Simulation summary

PET-MAD-S 1.6 (machine-learned potential) gives a (110) slab of zinc-blende gallium bismide (6.7 Å thick) a surface energy of 0.41 J/m^2. PET-MAD-S 1.6 (machine-learned potential) predicts that the (110) surface of Pd (Fm-3m) (6.8 Å film) has a surface energy of 1.85 J/m^2. When Pd (fcc, Fm-3m) is measured, the mean surface energy is 2.1 J/m². PET-MAD-S 1.6+D3(BJ) (machine-learned potential) predicts that a (100) slab of monoclinic AlGaO3 (10.4 Å thick) has a surface energy of 1.19 J/m^2. optB86b-vdW gives LaAl2Ge2 (P-3m1) a D(E) averaged from about 0.4 eV below to about 0.4 eV above E_F of 0.370 states/eV per atom. PBE predicts that AlIn2GaO6 (R3) has a B_0 of 162 GPa. PBE gives a (010) slab of α-PbO2-type tin(IV) oxide (Pbcn) (8.7 Å thick) a surface energy of 1.31 J/m^2. BLYP predicts that rock-salt calcium monoselenide (Fm-3m) (remark: doubtful: it includes the strain energy of another functional's geometry) has a ΔE_f of -2.14 eV atom⁻¹. When it is measured, the formation enthalpy is -383.1 kJ/mol (powder, 298.15 K, recalculated from old calorimetry, sample of doubtful quality, solution calorimetry). LDA gives SbVC2 (R3m) (remark: doubtful: it includes the strain energy of another functional's geometry) a ΔE_f of 0.91 eV atom⁻¹. PBE gives Sc3GaN4 (R-3m) a calculated max. energy gap near E_F of 0.533 eV and a calculated energy gap between occupied and unoccupied states of 0.533 eV. WC predicts that the (0001) surface of CoTiO3 (R-3) (9.2 Å film) has a D(E) averaged from about 0.2 eV below to about 0.2 eV above E_F of 0.653 states/eV per atom, a spin polarisation near the Fermi level of -100 % and a maximum local spin moment of 2.511 Bohr magnetons. r2SCAN predicts that GeSi9 (R3m) has a calculated max. energy gap near E_F of 0.733 eV and a calculated energy gap between occupied and unoccupied states of 0.733 eV. PBEsol gives the (110) surface of RuGe (Pm-3m) (8.6 Å film) a work function φ of 4.88 eV. MACE-MPA-0 (machine-learned potential) gives rutile VO2 (P42/mnm) (remark: doubtful: it relaxed to a cell whose proportions differ from the given one's by over 8%) a cell volume per atom of 10.3 Å^3/atom. As measured, VO2 (P42/mnm) has a volume of 9.77 Å³/atom (diffraction). PBEsol gives substitutional Zn on the Si site (next to 2 Mo, 6 Si and 4 Ti) in TiMoSi2 (Pmm2) (1 in every 16 substituted) a D(E) averaged from about 0.4 eV below to about 0.4 eV above E_F of 0.487 states/eV per atom. PBE+D3(BJ) predicts that a sheet of BiSbS3 (Cm) (1 layer) has an E_vac − E_CBM of 4.96 eV. PBE predicts that Si substituting for P (site 1 of 3) in Nb3AsP2 (C2) (12.5% Si) has a calculated energy gap between occupied and unoccupied states of 0.000 eV.